{"formula": "HfNbTa2Ge2", "sg": "Cmcm", "case": "at 10 GPa", "xc": "r2SCAN", "a [Å]": 5.316, "unit cell dimension b [Å]": 14.31, "lattice parameter c [Å]": 5.318, "crystal density [g/cm³]": 12.78, "average nearest-neighbor distance ⟨d_NN⟩ [Å]": 2.662, "shortest Hf–X distance (X in the first shell) [Å]": 2.667}
{"formula": "rhombohedral Sr₃Y₄O₉", "sg": "R3", "xc": "r2SCAN", "a [Å]": 5.950, "lattice parameter c [Å]": 25.24, "crystal density [g/cm³]": 4.908, "average nearest-neighbor distance ⟨d_NN⟩ [Å]": 2.269, "mean Sr–neighbor distance (3 nearest neighbors) [Å]": 2.481}
{"formula": "Ni3C", "sg": "R-3c", "case": "-1.2% biaxial strain in the (0001) plane", "xc": "r2SCAN", "a [Å]": 4.496, "lattice parameter c [Å]": 13.00, "crystal density [g/cm³]": 8.235, "average nearest-neighbor distance ⟨d_NN⟩ [Å]": 1.862, "shortest Ni–X distance (X in the first shell) [Å]": 1.862, "longest Ni bond length in the first coordination shell [Å]": 1.862, "experimental value": "unstrained Ni3C (rhombohedral, R-3c): a = 4.553, c = 12.92 Å (hexagonal axes); unstrained Ni3C (trigonal, R-3c): density = 7.957 g/cm³"}
{"formula": "tetragonal Hf₃SnO₈", "sg": "I4̄2m", "case": "(001) in-plane biaxial strain of +1.2%", "xc": "r2SCAN", "a [Å]": 5.126, "lattice parameter c [Å]": 10.42, "crystal density [g/cm³]": 9.486, "average nearest-neighbor distance ⟨d_NN⟩ [Å]": 2.042, "shortest Hf–X distance (X in the first shell) [Å]": 2.071, "lattice strain Δd/d_0 of the (001) planes [%]": -0.664}
{"formula": "Li2SiS3", "sg": "Cmc21", "case": "at 2 GPa", "xc": "r2SCAN", "a [Å]": 11.44, "unit cell dimension b [Å]": 6.646, "lattice parameter c [Å]": 5.900, "crystal density [g/cm³]": 2.045, "average nearest-neighbor distance ⟨d_NN⟩ [Å]": 2.188, "shortest Li–X distance (X in the first shell) [Å]": 2.375, "experimental value": "Li2SiS3 (Cmc21): a = 11.664, b = 6.735, c = 5.926 Å (300 K, powder X-ray diffraction, on the paper's own axes); Li2SiS3 (equilibrium orthorhombic, Cmc21) at ambient pressure: density = 1.97 g/cm³ (calculated from lattice parameters)"}
{"formula": "Ba2HfOS3", "sg": "Immm", "xc": "HSE06", "a [Å]": 4.130, "unit cell dimension b [Å]": 5.039, "lattice parameter c [Å]": 16.25, "crystal density [g/cm³]": 5.551, "average nearest-neighbor distance ⟨d_NN⟩ [Å]": 2.592}
{"formula": "orthorhombic Cu₂SiS₂Se", "sg": "Imm2", "xc": "HSE06", "a [Å]": 3.744, "unit cell dimension b [Å]": 11.13, "lattice parameter c [Å]": 5.452, "crystal density [g/cm³]": 4.362, "average nearest-neighbor distance ⟨d_NN⟩ [Å]": 2.209, "mean Se–neighbor distance (4 nearest neighbors) [Å]": 2.440}
{"formula": "orthorhombic germanium disulfide", "sg": "Fdd2", "case": "+0.8% strain applied along the [010] axis", "xc": "PBEsol", "a [Å]": 10.99, "unit cell dimension b [Å]": 22.73, "lattice parameter c [Å]": 7.971, "crystal density [g/cm³]": 2.737, "average nearest-neighbor distance ⟨d_NN⟩ [Å]": 2.230, "shortest S–X distance (X in the first shell) [Å]": 2.228, "experimental value": "GeS2 (Fdd2): a = 11.66, b = 22.34, c = 6.86 Å (diffraction, on the paper's own axes); unstrained GeS2 (orthorhombic, Fdd2): density = 2.94 g/cm³ (287 K)"}
{"formula": "tetragonal ordered CdS₀.₈Te₀.₂", "sg": "I4̄m2", "xc": "PBEsol", "a [Å]": 4.228, "lattice parameter c [Å]": 29.54, "crystal density [g/cm³]": 5.144, "average nearest-neighbor distance ⟨d_NN⟩ [Å]": 2.559}
{"formula": "rhombohedral TiSiC₂", "sg": "R3m", "case": "under an applied pressure of 3 GPa", "xc": "PBEsol", "a [Å]": 3.153, "lattice parameter c [Å]": 15.91, "crystal density [g/cm³]": 3.635, "average nearest-neighbor distance ⟨d_NN⟩ [Å]": 1.918, "shortest Si–X distance (X in the first shell) [Å]": 1.891, "longest Si bond length in the first coordination shell [Å]": 1.908}
{"formula": "trigonal GaAl₂Sb₃", "sg": "P3m1", "xc": "PBEsol", "a [Å]": 4.350, "lattice parameter c [Å]": 10.66, "crystal density [g/cm³]": 4.650, "average nearest-neighbor distance ⟨d_NN⟩ [Å]": 2.660}
{"formula": "tetragonal Ru₃Si", "sg": "P4/mmm", "xc": "PBEsol", "a [Å]": 2.799, "lattice parameter c [Å]": 6.569, "crystal density [g/cm³]": 10.69, "average nearest-neighbor distance ⟨d_NN⟩ [Å]": 2.516}
{"formula": "rock-salt HfC", "sg": "Fm-3m", "xc": "r2SCAN", "a [Å]": 4.634, "crystal density [g/cm³]": 12.72, "average nearest-neighbor distance ⟨d_NN⟩ [Å]": 2.317, "mean C–neighbor distance (6 nearest neighbors) [Å]": 2.317, "experimental value": "a = 4.64 Å (powder, X-ray diffraction), density = 12.6 g/cm³ (298 K)"}
{"formula": "monoclinic PbSbO₂I", "sg": "P2₁/m", "xc": "HSE06", "a [Å]": 7.405, "unit cell dimension b [Å]": 4.186, "lattice parameter c [Å]": 8.292, "crystal density [g/cm³]": 6.484, "average nearest-neighbor distance ⟨d_NN⟩ [Å]": 2.309, "interaxial angle β in the conventional cell [deg]": 103.5}
{"formula": "monoclinic CaZnAs", "sg": "C2/m", "xc": "r2SCAN", "a [Å]": 10.03, "unit cell dimension b [Å]": 4.214, "lattice parameter c [Å]": 6.535, "crystal density [g/cm³]": 4.407, "average nearest-neighbor distance ⟨d_NN⟩ [Å]": 2.678, "mean Zn–neighbor distance (4 nearest neighbors) [Å]": 2.594}
{"formula": "rhombohedral AlBAs₂", "sg": "R3m", "case": "under an applied pressure of 20 GPa", "xc": "r2SCAN", "a [Å]": 3.482, "lattice parameter c [Å]": 35.56, "crystal density [g/cm³]": 5.007, "average nearest-neighbor distance ⟨d_NN⟩ [Å]": 2.106, "shortest Al–X distance (X in the first shell) [Å]": 2.253, "longest Al bond length in the first coordination shell [Å]": 2.334}
{"formula": "cubic ScAgCuAl", "sg": "F4̄3m", "xc": "r2SCAN", "a [Å]": 6.375, "crystal density [g/cm³]": 6.240, "average nearest-neighbor distance ⟨d_NN⟩ [Å]": 2.760}
{"formula": "trigonal ordered Ge₀.₇₅Si₀.₂₅", "sg": "P3m1", "xc": "r2SCAN", "a [Å]": 3.949, "lattice parameter c [Å]": 6.526, "crystal density [g/cm³]": 4.635, "average nearest-neighbor distance ⟨d_NN⟩ [Å]": 2.419}
{"formula": "orthorhombic Mg₂ZnCdPt₂O₈", "sg": "Imm2", "case": "+1% strain applied along the [010] axis", "xc": "r2SCAN", "a [Å]": 6.012, "unit cell dimension b [Å]": 6.290, "lattice parameter c [Å]": 8.607, "crystal density [g/cm³]": 7.597, "average nearest-neighbor distance ⟨d_NN⟩ [Å]": 2.014, "shortest Mg–X distance (X in the first shell) [Å]": 2.028}
{"formula": "trigonal CdZn₃Se₂Te₂", "sg": "P3m1", "xc": "r2SCAN", "a [Å]": 4.224, "lattice parameter c [Å]": 14.05, "crystal density [g/cm³]": 5.520, "average nearest-neighbor distance ⟨d_NN⟩ [Å]": 2.554}
{"formula": "BaCa2Br6", "sg": "P-31m", "case": "+2.4% uniaxial strain along [0001]", "xc": "HSE06", "a [Å]": 7.416, "lattice parameter c [Å]": 7.137, "crystal density [g/cm³]": 3.404, "average nearest-neighbor distance ⟨d_NN⟩ [Å]": 2.945, "shortest Br–X distance (X in the first shell) [Å]": 2.906, "longest Br bond length in the first coordination shell [Å]": 3.264}
{"formula": "trigonal HfTaNbC₃", "sg": "P3m1", "case": "(112̄0) in-plane biaxial strain of +2.4%", "xc": "r2SCAN", "a [Å]": 3.250, "lattice parameter c [Å]": 8.013, "crystal density [g/cm³]": 11.27, "average nearest-neighbor distance ⟨d_NN⟩ [Å]": 2.261, "shortest C–X distance (X in the first shell) [Å]": 2.232, "longest C bond length in the first coordination shell [Å]": 2.364}
{"formula": "monoclinic RbKS₅", "sg": "Cm", "case": "under an applied pressure of 1.5 GPa", "xc": "r2SCAN", "a [Å]": 8.641, "unit cell dimension b [Å]": 8.528, "lattice parameter c [Å]": 6.475, "crystal density [g/cm³]": 2.469, "average nearest-neighbor distance ⟨d_NN⟩ [Å]": 2.372, "shortest Rb–X distance (X in the first shell) [Å]": 3.257}
{"formula": "orthorhombic Pd₉AlIn₂", "sg": "Immm", "case": "(001) in-plane biaxial strain of +2.4%", "xc": "r2SCAN", "a [Å]": 4.230, "unit cell dimension b [Å]": 7.472, "lattice parameter c [Å]": 11.95, "crystal density [g/cm³]": 10.68, "average nearest-neighbor distance ⟨d_NN⟩ [Å]": 2.681, "shortest In–X distance (X in the first shell) [Å]": 2.761}
{"formula": "monoclinic ScBiS₃", "sg": "P2₁/m", "xc": "HSE06", "a [Å]": 6.387, "unit cell dimension b [Å]": 3.831, "lattice parameter c [Å]": 11.22, "crystal density [g/cm³]": 4.450, "average nearest-neighbor distance ⟨d_NN⟩ [Å]": 2.573, "interaxial angle β in the conventional cell [deg]": 107.9}
{"formula": "double perovskite Ba₂ScNbO₆", "xc": "HSE06", "a [Å]": 8.213, "crystal density [g/cm³]": 6.096, "average nearest-neighbor distance ⟨d_NN⟩ [Å]": 2.185, "experimental value": "a = 8.234 Å (X-ray powder diffraction)"}
{"formula": "monoclinic ordered Sn₀.₄Si₀.₆", "sg": "C2/m", "xc": "r2SCAN", "a [Å]": 21.40, "unit cell dimension b [Å]": 4.165, "lattice parameter c [Å]": 5.911, "crystal density [g/cm³]": 4.213, "average nearest-neighbor distance ⟨d_NN⟩ [Å]": 2.457, "interaxial angle β in the conventional cell [deg]": 105.7}
{"formula": "trigonal HfPt₂S₂Se₄", "sg": "P3m1", "xc": "r2SCAN+D3(BJ)", "a [Å]": 3.675, "lattice parameter c [Å]": 16.82, "crystal density [g/cm³]": 8.009, "average nearest-neighbor distance ⟨d_NN⟩ [Å]": 2.510}
{"formula": "rhombohedral ordered Ba₀.₅Sr₀.₅F", "sg": "R3̄m", "case": "(0001) in-plane biaxial strain of +1.5%", "xc": "r2SCAN", "a [Å]": 4.516, "lattice parameter c [Å]": 19.67, "crystal density [g/cm³]": 3.771, "average nearest-neighbor distance ⟨d_NN⟩ [Å]": 2.505, "shortest Ba–X distance (X in the first shell) [Å]": 2.743, "longest Ba bond length in the first coordination shell [Å]": 2.743}
{"formula": "monoclinic MgCd₂Cl₆", "sg": "C2/m", "xc": "r2SCAN+D3(BJ)", "a [Å]": 15.96, "unit cell dimension b [Å]": 3.760, "lattice parameter c [Å]": 7.318, "crystal density [g/cm³]": 3.549, "average nearest-neighbor distance ⟨d_NN⟩ [Å]": 2.565, "interaxial angle β in the conventional cell [deg]": 100.2}
{"formula": "monoclinic RbTlPdF₃Br", "sg": "Pm", "case": "(001) in-plane biaxial strain of +1%", "xc": "r2SCAN", "a [Å]": 6.465, "unit cell dimension b [Å]": 3.892, "lattice parameter c [Å]": 6.483, "crystal density [g/cm³]": 5.585, "average nearest-neighbor distance ⟨d_NN⟩ [Å]": 2.286, "shortest Rb–X distance (X in the first shell) [Å]": 2.815}
{"formula": "tetragonal BaCaSb", "sg": "P4/nmm", "xc": "PBEsol", "a [Å]": 4.927, "lattice parameter c [Å]": 8.802, "crystal density [g/cm³]": 4.650, "average nearest-neighbor distance ⟨d_NN⟩ [Å]": 3.325, "mean Ca–neighbor distance (8 nearest neighbors) [Å]": 3.344}